{"compound": "Cd2HgZnSTe3", "space_group": "Amm2", "method": "r2SCAN", "a-axis length [Å]": 4.412, "cell parameter along the b axis [Å]": 8.953, "lattice constant c [Å]": 12.55, "ρ_calc [g/cm3]": 6.068, "average nearest-neighbor distance ⟨dNN⟩ [Å]": 2.651}
{"compound": "trigonal CGe4Si", "space_group": "P3m1", "system": "external pressure of 1.5 GPa", "method": "r2SCAN", "a-axis length [Å]": 3.727, "lattice constant c [Å]": 9.193, "ρ_calc [g/cm3]": 4.963, "average nearest-neighbor distance ⟨dNN⟩ [Å]": 2.198, "minimum first-shell distance around Si [Å]": 2.319, "longest Si–X distance (X = first-shell neighbor) [Å]": 2.394}
{"compound": "β-Si3N4", "space_group": "P63/m", "system": "+0.5% biaxial strain in the (0001) plane", "lab value": "unstrained Si3N4 (β (hP14), P63/m): a = 7.608, c = 2.911 Å; unstrained Si3N4 (β, P63/m): density = 3.1 g/cm³ (ceramic, hot-pressed)", "method": "r2SCAN", "a-axis length [Å]": 7.644, "lattice constant c [Å]": 2.900, "ρ_calc [g/cm3]": 3.175, "average nearest-neighbor distance ⟨dNN⟩ [Å]": 1.737, "minimum first-shell distance around N [Å]": 1.736, "longest N–X distance (X = first-shell neighbor) [Å]": 1.741}
{"compound": "monoclinic AlGaS2Se", "space_group": "Cm", "system": "-0.5% (100) biaxial strain", "method": "r2SCAN", "a-axis length [Å]": 12.44, "cell parameter along the b axis [Å]": 3.733, "lattice constant c [Å]": 5.450, "ρ_calc [g/cm3]": 3.472, "average nearest-neighbor distance ⟨dNN⟩ [Å]": 2.261, "minimum first-shell distance around Ga [Å]": 2.209}
{"compound": "2H-AlCuO2", "space_group": "P6_3/mmc", "system": "external pressure of 4 GPa", "lab value": "AlCuO2 (P63/mmc) at ambient pressure: a = 2.858, c = 11.293 Å (diffraction); AlCuO2 (rhombohedral, R-3m) at ambient pressure: density = 5.104 g/cm³ (X-ray)", "method": "r2SCAN", "a-axis length [Å]": 2.818, "lattice constant c [Å]": 11.27, "ρ_calc [g/cm3]": 5.247, "average nearest-neighbor distance ⟨dNN⟩ [Å]": 1.865, "minimum first-shell distance around Al [Å]": 1.890, "longest Al–X distance (X = first-shell neighbor) [Å]": 1.890}
{"compound": "2H-WS2", "space_group": "P63/mmc", "system": "-0.75% biaxial strain in the (0001) plane", "lab value": "unstrained WS2 (P63/mmc): a = 3.159 Å (synchrotron powder XRD); unstrained WS2 (tungstenite, hexagonal, P63/mmc): density = 7.5 g/cm³ (283 K)", "method": "r²SCAN+D3(BJ)", "a-axis length [Å]": 3.145, "lattice constant c [Å]": 12.43, "ρ_calc [g/cm3]": 7.734, "average nearest-neighbor distance ⟨dNN⟩ [Å]": 2.400, "minimum first-shell distance around S [Å]": 2.400, "longest S–X distance (X = first-shell neighbor) [Å]": 2.400}
{"compound": "Tm2In", "space_group": "P63/mmc", "lab value": "a = 5.274, c = 6.621 Å (diffraction)", "method": "PBEsol", "a-axis length [Å]": 5.299, "lattice constant c [Å]": 6.746, "ρ_calc [g/cm3]": 9.166, "average nearest-neighbor distance ⟨dNN⟩ [Å]": 3.164, "minimum first-shell distance around In [Å]": 3.059, "longest In–X distance (X = first-shell neighbor) [Å]": 3.493}
{"compound": "monoclinic Cl3In", "space_group": "C2/m", "lab value": "a = 6.415, b = 11.09, c = 6.292 Å (229.99 K, X-ray diffraction, on the paper's own axes), density = 3.46 g/cm³ (298 K)", "method": "HSE06+D3", "a-axis length [Å]": 6.462, "cell parameter along the b axis [Å]": 11.19, "lattice constant c [Å]": 6.480, "ρ_calc [g/cm3]": 3.316, "average nearest-neighbor distance ⟨dNN⟩ [Å]": 2.529, "β (conventional cell) [deg]": 108.9}
{"compound": "orthorhombic BeMgTe3Zn", "space_group": "Imm2", "method": "HSE06", "a-axis length [Å]": 4.261, "cell parameter along the b axis [Å]": 4.252, "lattice constant c [Å]": 18.63, "ρ_calc [g/cm3]": 4.738, "average nearest-neighbor distance ⟨dNN⟩ [Å]": 2.594, "mean separation ⟨d⟩ between beryllium and its 4 closest neighbors [Å]": 2.505}
{"compound": "HgCl", "space_group": "I4/mmm", "lab value": "a = 4.485, c = 10.955 Å (303 K, X-ray powder diffraction)", "method": "HSE06+D3", "remark": "doubtful: two programs disagree under rev-vdW-DF2", "a-axis length [Å]": 4.576}
{"compound": "orthorhombic NSi2SrZn2", "space_group": "Fmmm", "method": "r2SCAN", "a-axis length [Å]": 5.762, "cell parameter along the b axis [Å]": 5.766, "lattice constant c [Å]": 12.36, "ρ_calc [g/cm3]": 4.669, "average nearest-neighbor distance ⟨dNN⟩ [Å]": 2.155, "mean separation ⟨d⟩ between zinc and its 4 closest neighbors [Å]": 2.461}
{"compound": "orthorhombic AlAu3Zn2", "space_group": "Cmmm", "system": "external pressure of 2.5 GPa", "method": "r2SCAN", "a-axis length [Å]": 4.466, "cell parameter along the b axis [Å]": 13.41, "lattice constant c [Å]": 3.098, "ρ_calc [g/cm3]": 13.40, "average nearest-neighbor distance ⟨dNN⟩ [Å]": 2.697, "minimum first-shell distance around Au [Å]": 2.675}